GGA-PBEsol predicts that ZnSnAsSb (space group I2₁2₁2₁, #24) has a calculated energy band gap of 0.0 eV.

sX-LDA gives LiLaAg₂P₂ (space group P3̄m1, #164) (remark: doubtful: the gap is so narrow that the bands may be crossed or inverted) a calculated energy band gap of 0.1 eV.

HSE gives the (112̄0) surface plane of BaAgSi (space group P6₃/mmc, #194) (slab thickness = 8.7 Å) a calculated energy band gap of 0.0 eV.

optPBE-vdW predicts that AgZn₂AlSe₄ (space group Fmm2, #42) has a calculated energy band gap of 0.9 eV.

GGA-PBEsol predicts that TiWSi₄ (space group C2/m, #12) has a calculated energy band gap of 0.0 eV.

TASK predicts that Nb2MoS5Se (space group Cm) has a calculated energy band gap of 0.0 eV.

HSE06+D3 gives a two-dimensional (2D) nanosheet of CdI₂ (cadmium diiodide) (space group R3̄m, #166) (1-layer) a calculated energy band gap of 3.5 eV. When bulk CdI2 (phase not stated) is measured, the band gap is 3.1 eV (bulk).

HSE gives the (110) surface plane of Al₂O₃ (aluminum(III) oxide) (space group C2/c, #15) (slab thickness = 9.3 Å) a calculated energy band gap of 5.5 eV. Experiment gives bulk Al2O3 (R-3c) a band gap of 8.8 eV.